{"formula": "GeSiO₄", "sg": "I4₁md, tetragonal", "case": "+2.25% uniaxial strain parallel to [001]", "xc": "PBEsol", "mean transverse strain ε_trans [%]": -0.730}
{"formula": "LaBiAl₂O₆", "sg": "I-42m, tetragonal", "xc": "PBE", "effective mass of electrons [m_0]": 0.31}
{"formula": "α-SnO", "sg": "P4/nmm", "case": "+1% biaxial strain in the (001) plane", "xc": "rVV10", "strain component in the direction normal to (001) [%]": -0.970}
{"formula": "HfSnO₄", "sg": "Cmmm, orthorhombic", "case": "pressure: 2.5 GPa", "xc": "PBEsol", "remark": "without LO-TO splitting", "maximum zone-center phonon frequency (no LO-TO splitting) [cm⁻¹]": 776}
{"formula": "BiAs₅Se₂Te₇", "case": "two-dimensional (2D) nanosheet", "xc": "BLYP", "harmonic mean of the directional hole effective masses [m_0]": 0.378}
{"formula": "M'-LuTaO4", "sg": "P2/c", "xc": "PBEsol", "energy relative to the Pc phase [meV per atom]": -32.26}
{"formula": "InGaO₃", "sg": "R32, rhombohedral", "xc": "r²SCAN+D3(BJ)-ATM", "volume per atom [Å³/atom]": 11, "lab value": "InGaO3 (P63/mmc): volume 11.42 Å³/atom (diffraction)"}
{"formula": "CoNbO₄", "sg": "Cmmm, orthorhombic", "xc": "PBEsol", "N(E) within ~0.2 eV of EF [states/eV per atom]": 0.373}